CuGa4AlTe8 (space group P-42m, no. 111); hybrid DFT (HSE06); calculated band gap: 0.82 eV
YAuOTe (space group Cmme, no. 67); hybrid DFT (HSE06); calculated band gap: 0.91 eV
84R-silicon carbide (space group R3m, no. 160); DFT (PBEsol) (remark: without LO-TO splitting); top optical phonon: 948 cm⁻¹ [measured: SiC (3-layer polytype, F-43m): highest zone-centre phonon 795 cm⁻¹ (Raman)]
SrPd2Si2 (space group P4/nmm, no. 129); DFT (PBEsol); density of states within about 0.2 eV of the Fermi level: 0.456 states/eV per atom
ordered LaCo2In0.5Ga1.5 (space group P-4m2, no. 115), uniaxially strained by -0.5% along [001]; MACE-MPA-0 (machine-learned potential); volume: 18.2 Å³ per atom
Mg2SnTe4 (space group I-42m, no. 121); DFT (r2SCAN); calculated smallest direct gap: 1.605 eV
ordered MnRu2Si0.5Ge0.5 (space group P4/mmm, no. 123); MS0; density of states within about 0.2 eV of the Fermi level: 0.519 states/eV per atom; spin polarisation near the Fermi level: 95.27 %; largest spin moment on one atom: 3.281 μB
Ti5Ta (space group P-62m, no. 189), uniaxially strained by -2.4% along [0001]; EAM (force field); volume: 17.6 Å³ per atom
NiCuAsO (space group P4/nmm, no. 129); PET-OMAD-S (machine-learned potential); shear modulus (Hill average): 12.61 GPa; Young's modulus (Hill average): 36.02 GPa; elastic constant C11: 143.4 GPa; elastic constant C12: 67.87 GPa; elastic constant C13: 65.48 GPa; elastic constant C33: 91.72 GPa
In2Al5As4Sb3 (space group R3m, no. 160), uniaxially strained by -0.75% along [0001]; SOGGA; volume: 26.7 Å³ per atom
Co5CuAl6 (space group Cmmm, no. 65); HISS; density of states within about 0.4 eV of the Fermi level: 0.244 states/eV per atom; spin polarisation near the Fermi level: -15.73 %; largest spin moment on one atom: 1.296 μB
LiCa2AgCl6 (space group R3), at 1.5 GPa; DFT (r2SCAN) (remark: doubtful); hole mass (harmonic mean over directions): 3.975 m_e